First-principles data

Formula	Space group	experiment	Functional	Result
hexagonal YMnO3	P63cm, No. 185	a = 6.149, c = 11.363 Å (hexagonal, 300 K, neutron powder diffraction)	DFT-PBE	length of lattice vector a 6.146 Å; c lattice constant 11.507 Å
Pt2Al3	P-3m1, No. 164	formation enthalpy = -475 kJ/mol (quoted from the de Boer and Pretorius compilations)	DFT-HSE06	ΔH_f -1.1 eV/atom
CeNi2Al3	P6/mmm, No. 191	-	rVV10	ΔH_f -0.6 eV/atom
CeRu2Si2	I4/mmm	-	B3LYP	magnetic moment per atom 0.2 μ_B/atom